DFT results

| compound | space group | case | method | result | lab value |
|---|---|---|---|---|---|
| ordered ZrS1.5Se0.5 | - | sheet, in-plane ε_xx = ε_yy = +1.6% | GFN1-xTB (tight binding) | calculated energy band gap 0.70 eV | - |
| CdSnSSe | P4/mmm, tetragonal | - | r²SCAN+rVV10 | calculated energy band gap 0.00 eV | - |
| Mg3Pb2As2O2 | I4/mmm, tetragonal | - | DFT (PBEsol) | lattice constant a 4.188 angstrom; cell length c 18.73 angstrom; ρ 6.765 g/cm3; mean distance to the closest neighbouring atom 2.460 angstrom | - |
| ordered Ga0.2Al0.8P0.2As0.8 | R3m, rhombohedral | -1% equibiaxial strain in (0001) | GFN1-xTB (tight binding) | atomic volume 21.7 Å^3/atom | - |
| GdOBr | P4/nmm, tetragonal | -3% equibiaxial strain in (001) | SevenNet-l3i5+D3(BJ) (machine-learned potential) | atomic volume 20.2 Å^3/atom | - |
| CdSe | - | sheet | PW91 | ionization energy 5.23 eV | - |
| KH2PO3Te | Cm, monoclinic | - | HSE06@PBE | calculated minimum direct band gap 4.099 eV | - |
| Sn2Ge3SSe4 | Cm | +0.5% biaxial strain in the (001) plane | r2SCAN meta-GGA | ε_zz (z normal to the (001) plane) -0.433 % | - |
| MgO | - | +4.5% equibiaxial strain in (111) | DFT (PBEsol) | lattice constant a 4.315 angstrom; ρ 3.341 g/cm3; mean distance to the closest neighbouring atom 2.157 angstrom; smallest first-neighbour distance of oxygen 2.157 angstrom; longest O–X distance (X = first-shell neighbor) 2.157 angstrom; ε_zz (z normal to the (111) plane) -1.643 % | unstrained MgO (magnesia, Fm-3m): density = 3.58 g/cm³; unstrained MgO (rock-salt, Fm-3m): a = 4.21 Å (298 K) |
| Se | P3_121, trigonal | +2% equibiaxial strain in (0001) | PBE+D3(BJ) | lowest q = 0 optical phonon frequency ν_opt (minus sign if imaginary) 120.5 1/cm | - |
| Au2Hf | I4/mmm, tetragonal | at p = 8 GPa | DFT (PBEsol) | atomic volume 17.1 Å^3/atom | - |
| fluorite-type Ga2Pt | - | - | optB86b-vdW | atomic volume 17.7 Å^3/atom | volume = 17.21 Å³/atom (diffraction) |